1. Sc4O5 (space group I4/m): DFT-r2SCAN calculated band gap 0.00 eV
2. K3Se2S (space group P-62m, #189): DFT-HSE06 calculated band gap 1.73 eV
3. CeBaO3 (space group Pm-3m, #221): DFT-HSE06 calculated band gap 4.31 eV; vs experiment: CeBaO3 (perovskite, Pnma): band gap 3.2 eV
4. In3Gd (space group Pm-3m, #221): DFT-r2SCAN calculated band gap 0.00 eV
5. Zn2Li3F7 (space group Cmc21, #36): G0W0 with spin-orbit coupling calculated band gap 9.11 eV
6. ZnCd3Te4 (space group P-43m, #215): HSEsol calculated band gap 1.64 eV
7. In3GaO6 (space group R3): DFT-r2SCAN calculated band gap 2.05 eV
8. WHgN2 (space group P63/mmc, #194): DFT-r2SCAN calculated band gap 0.00 eV
9. Hf2N2S (space group Immm, #71): DFT-HSE06 calculated band gap 3.20 eV
10. Cs2BaTe2O6 (space group R-3m, #166): DFT-HSE06 calculated band gap 4.73 eV
11. RuLuCa2O6 (space group P21/c, #14): DFT-HSE06 calculated band gap 2.45 eV
12. Ga4TeSe3 (space group Cm, #8): r2SCAN+rVV10 calculated band gap 1.15 eV
13. Mn2Ba2O5 (space group Cmcm, #63): r2SCAN+U calculated band gap 1.73 eV
14. FeSi4P4 (space group P1, #1): DFT-HSE06 calculated band gap 1.87 eV; vs experiment: band gap 1.18 eV (powder, diffuse reflectance)
15. BaY2Si3O10 (space group P21/m): PBE0 calculated band gap 7.41 eV
16. Sr3Ge4O12 (space group Im-3m): DFT-r2SCAN calculated band gap 0.00 eV
17. Ag2LaSb2 (space group P4/nmm, #129): r2SCAN+rVV10 calculated band gap 0.00 eV
18. K2Pb2Ge2O7 (space group P-3): DFT-r2SCAN calculated band gap 3.51 eV
19. TlIBr2 (space group R-3m): r2SCAN+rVV10 calculated band gap 1.66 eV
20. half-Heusler SnNiTh: DFT-HSE06 calculated band gap 0.56 eV
21. Mg4ZnSe5 (space group Cmc21): DFT-r2SCAN calculated band gap 3.02 eV
22. YSc2N3 (space group P-3m1): DFT-HSE06 calculated band gap 0.90 eV
23. In2Cu2Te3S (space group C2, #5): DFT-HSE06 calculated band gap 0.99 eV
24. AlAsO3 (space group R-3): PBE0 calculated band gap 6.29 eV
25. Hg3BeTe4 (space group P-43m): DD-r2SCANH with spin-orbit coupling calculated band gap 0.65 eV
26. MoDy6O12 (space group R-3, #148): DFT-HSE06 (remark: 4f levels left out) calculated band gap 3.52 eV
27. HgCu2O4 (space group P21/c, #14): DFT-r2SCAN calculated band gap 0.40 eV
28. Ga2Ta4C (space group C2/m, #12): DFT-r2SCAN calculated band gap 0.00 eV
29. Sb2Se3 (space group P21/c, #14): DFT-HSE06 calculated band gap 1.46 eV; vs experiment: Sb2Se3 (orthorhombic, Pnma): band gap 1.2 eV (0 K, approximate)
30. LaHfSbO6 (space group P312): DFT-HSE06 calculated band gap 5.18 eV
31. Sn2O3 (space group P21/c): DFT-HSE06 calculated band gap 2.49 eV
32. Zr3Te2S4 (space group P3m1, #156): DFT-HSE06 calculated band gap 0.00 eV